Computed values

Crystal; Symmetry; System; Method; Remark; Result; experiment
bismuthinite (Bi₂S₃); Pnma; -; vdW-DF3-opt2; without LO-TO splitting; highest Γ-point phonon frequency 286 1/cm; -
chalcopyrite AgGaTe₂; -; -; DFT-LDA; -; "lattice constant a 6.193 Å; unit-cell parameter c 12.027 Å"; a = 6.3 Å (chalcopyrite, 300 K)
rock-salt VN; -; -; r²SCAN-L; -; μ_spin(V) 0.91 μ_B; -
tetragonal YAu₂; I4/mmm; -; HSE06, corrected for spin-orbit coupling; -; E_form -0.9 eV atom⁻¹; formation enthalpy -253.8 kJ/mol (high-temperature direct synthesis calorimetry)
beta-K2SO4-type Tl₂SeO₄; -; -; SCAN; -; E_form -0.9 eV atom⁻¹; formation enthalpy -151 kcal/mol, or -0.935 eV/atom (298 K)
α-MnAs; P63/mmc; -; optB88-vdW; -; atomic volume 16 Å3/atom; MnAs (Pnma): volume 16.73 Å³/atom (diffraction)
antifluorite Be₂C; -; -; PBE0; -; calculated Eg 2.6 eV; -
tetragonal Tl₂Ba₂CaCu₂O₈; I4/mmm; -; PBE+D3; -; atomic volume 15 Å3/atom; volume 14.52 Å³/atom (diffraction)
monoclinic Li(H₂SeO₃)(HSeO₃); Pc; structure relaxed at the r²SCAN level; B3LYP; it relaxed far from the starting structure; calculated minimum direct band gap 6.31 eV; optical gap 4.9 eV (single crystal, 293 K, optical absorption edge)
L10 PtHg; -; -; RPBE; -; atomic volume 19 Å3/atom; volume 16.88 Å³/atom (diffraction)
argyrodite Ag₈GeS₆; -; -; r²SCAN-L; -; "lattice constant a 15.286 Å; cell length b 7.527 Å; unit-cell parameter c 10.672 Å"; a = 15.147, b = 7.47, c = 10.585 Å (298 K, powder XRD, on the paper's own axes)
NaBaP3O9; P212121; -; PBE0; -; calculated minimum direct band gap 8.15 eV; -
orthorhombic Ag₂GeS₃; Cmc2₁; -; BEEF-vdW; -; atomic volume 24 Å3/atom; volume 22.06 Å³/atom (diffraction)
chalcopyrite ZnSnAs₂; I4̄2d; -; DFT (PBEsol); -; atomic volume 25 Å3/atom; volume 25.04 Å³/atom (diffraction)
A-type Pr₂O₃; P3̄m1; -; PBE+D3; -; "lattice constant a 3.889 Å; unit-cell parameter c 6.078 Å"; a = 3.85, c = 6 Å (powder X-ray diffraction)
TaCl3; C2/m; -; vdW-DF2; -; "lattice constant a 6.358 Å; cell length b 10.147 Å; unit-cell parameter c 6.519 Å; lattice angle β 106.59 °"; -
3C-GaP; -; -; BEEF-vdW; -; "elastic stiffness coefficient c33 122 GPa; elastic stiffness coefficient c44 63.7 GPa; elastic stiffness coefficient c66 63.7 GPa"; C44 70.47 GPa (single crystal, 300 K)
CrP4; C2/c; -; SCAN; -; μ_spin(Cr) 1.96 μ_B; -
3C-SiC; -; -; r²SCAN, Reuss's bound at 300 K; -; bulk modulus K 221 GPa; bulk modulus 220 GPa (β)
CsCl-type TlBr; Pm3̄m; -; DFT-LDA; -; "highest Γ phonon frequency (with NAC) 113 1/cm; ωLO(Γ) 113 1/cm"; zone-centre LO phonon 101 cm⁻¹ (infrared reflectivity oscillator fit)
fergusonite LaNbO₄; -; -; hybrid DFT (HSE06); -; calculated minimum direct band gap 5.92 eV; optical gap 4.35 eV (from a fit that allows for excitons, at an unstated temperature, by diffuse reflectance, on a powder)
orthorhombic Rb₃Ti₃O(PO₄)₃(P₂O₇); Pca2₁; -; BLYP; -; "lattice constant a 18.790 Å; cell length b 6.418 Å; unit-cell parameter c 15.163 Å"; a = 18.297, b = 6.304, c = 14.794 Å (orthorhombic, single crystal, 296.15 K, single-crystal XRD, on the paper's own axes)
α-CsCl; -; -; HSEsol; -; optical dielectric constant 2.79; electronic permittivity 2.67 (low temperature)
α-Na2B4O7; P-1; -; BLYP; -; E_form -2.5 eV atom⁻¹; formation enthalpy -786.4 kcal/mol, or -2.623 eV/atom (β, triclinic)